| crystal | space group | system | functional | remark | result | experimental value |
|---|---|---|---|---|---|---|
| SnPbCl4 | - | free-standing 2D crystal | DFT-PBE | - | electron affinity (EA) 4.4 eV | - |
| AlBNSb | #187 | same cell size and shape as AlBNAs | DFT (LDA) | without LO-TO splitting | maximum zone-center phonon frequency (no LO-TO splitting) 1174 cm⁻¹ | - |
| Zn2Th | #191 | - | PET-OMat-S (machine-learned potential) | without LO-TO splitting | maximum zone-center phonon frequency (no LO-TO splitting) 183 cm⁻¹ | - |
| PbGeO4 | Cmmm | - | DFT-PBE | doubtful | polycrystalline shear modulus in the Voigt-Reuss-Hill approximation 50.61 GPa; Young's modulus (Voigt–Reuss–Hill average) 136.8 GPa; ν (Hill average) 0.352; longitudinal sound speed in the polycrystalline material 5.310 km/s; shear sound speed (polycrystalline) 2.540 km/s; Debye characteristic temperature from elastic data 370.1 K | - |
| zinc-blende ZnSe | #216 | - | PET-OMAD-S+D3(BJ) (machine-learned potential) | - | ΔEf -0.6 eV per atom | formation enthalpy = -163 kJ/mol (298 K) |
| PbGeSSe | Pm | +2.4% biaxial strain in the (001) plane, other dimensions held | rev-vdW-DF2 | - | avg. NN distance rNN 2.646 Å; minimum first-shell distance around Se 2.603 Å; first-shell Se bond distance (max.) 3.257 Å | - |
| GaRbF4 | #119 | same cell size and shape as CsGaF4 | HSE06@PBE | - | calculated direct gap Eg,dir 7.563 eV | - |
| Li3Cd | Fm-3m | - | DFT (LDA) | - | DOS within ~0.2 eV of EF 0.434 states/eV per atom; average Fermi velocity 7.848 10⁵ m/s; polycrystalline shear modulus in the Voigt-Reuss-Hill approximation 12.89 GPa; Young's modulus (Voigt–Reuss–Hill average) 34.09 GPa; elastic stiffness c11 37.29 GPa; elastic stiffness c12 29.35 GPa | - |
| PtSnS4 | #10 | -2.25% biaxial strain parallel to (001) | PBE+D3(BJ) | without LO-TO splitting | maximum zone-center phonon frequency (no LO-TO splitting) 337 cm⁻¹ | - |
| 2H-silicon carbide | - | +1.5% (0001) biaxial strain, out-of-plane dimension fixed | GFN1-xTB (tight binding) | without LO-TO splitting | maximum zone-center phonon frequency (no LO-TO splitting) 694 cm⁻¹ | unstrained SiC (3C (zinc blende), F-43m): highest zone-centre phonon = 797.5 cm⁻¹ (292 K, FTIR reflectance) |
| niobium disulfide | - | free-standing 2D crystal | revPBE | - | work function 6.0 eV | - |
| NiPtFe3 | #99 | +1.6% uniaxial strain parallel to [001] | PET-OMat-S (machine-learned potential) | - | elastic strain energy 0.843 meV atom⁻¹; uniaxial normal stress (compression negative) 1.357 GPa | - |
| Cd6Se5Te | R3 | +2% uniaxial strain along [0001] | bond-order (force field) | - | volume 29 Å³ per atom | - |
| wurtzite magnesium oxide | - | +3% (11-20) biaxial strain, out-of-plane dimension fixed | DFT-PBEsol | - | elastic strain energy 15.55 meV atom⁻¹; average in-plane normal stress (+ tensile, − compressive) 6.919 GPa | - |
| HfNbSeSTe2 | - | sheet, +4.8% uniaxial strain in its plane, at right angles to a shortest lattice vector, other dimensions held | MACE-MPA-0 (machine-learned potential) | - | elastic strain energy 12.90 meV atom⁻¹; uniaxial stress (tension positive) 2.126 N/m | - |
| VZrHfTe6 | #156 | - | DFT (LDA) | doubtful: it includes the strain energy of another functional's geometry | ΔEf -0.6 eV per atom | - |
| ZnMgO2 | #8 | - | PBE+D3(BJ) | doubtful: it includes the strain energy of another functional's geometry | total energy minus that of the Cm configuration in which 56% of pairs are unlike 0.744 meV atom⁻¹ | - |
| Cu5MgS3Se3 | #156 | - | PET-MAD-S 1.6 (machine-learned potential) | - | bulk modulus 76 GPa | - |
| Ni4PtCoFe2 | #47 | - | LAK | - | DOS within ~0.2 eV of EF 0.325 states/eV per atom; spin polarization around the Fermi energy -24.95 %; largest on-site spin moment 3.212 μ_B | - |
| AgMo3 | #223 | - | PET-OMAD-S (machine-learned potential) | without LO-TO splitting | maximum zone-center phonon frequency (no LO-TO splitting) 230 cm⁻¹ | - |
| zirconium monogermanide | #63 | - | DFT-PBEsol | - | volume 21 Å³ per atom | - |
| ZnCdO2 | #123 | - | PBE+D3(BJ) | - | crystallographic density Dx 7.105 g/cm³; avg. NN distance rNN 2.122 Å; lattice constant a 3.977 Å; cell parameter along the c axis 3.100 Å; average Zn-site bond length (4 nearest neighbors) 1.988 Å | - |
| CaBa3P2O | #123 | - | DFT-PBEsol | - | volume 33 Å³ per atom | - |
| Co13Y3C2 | #191 | - | DFT-PBE | - | net magnetization 0.7 μ_B/atom | - |
| hcp silver | #194 | - | DFT-PBE | - | volume 18 Å³ per atom | volume = 17.81 Å³/atom (diffraction) |
| cubic AlLaO3 | Pm-3m | - | GW (G0W0@PBE) | - | calculated direct gap Eg,dir 4.955 eV | AlLaO3 (R-3c): band gap = 5.6 eV (single crystal, optical measurement) |
| Zn2SSe | P3m1 | -1.5% uniaxial strain along [0001] | DFT-PBEsol | - | strain averaged over the two transverse directions 0.393 % | - |
| aluminum nitride | #216 | - | GW (G0W0@PBEsol) | - | calculated electronic band gap 4.8 eV | band gap = 5.34 eV (zincblende) |
| Ga4SbAs3 | P-43m | - | GFN1-xTB (tight binding) | - | bulk modulus 57 GPa | - |
| TaZrTi2Si4 | Pm | - | MACE-MPA-0 (machine-learned potential) | - | volume 16 Å³ per atom | - |
| Pt6Ge2Si | #189 | - | DFT (LDA) | - | ΔEf -0.5 eV per atom | - |
| CsCl-type ruthenium aluminide | - | - | DFT-PBEsol | - | elastic stiffness c44 138.2 GPa | - |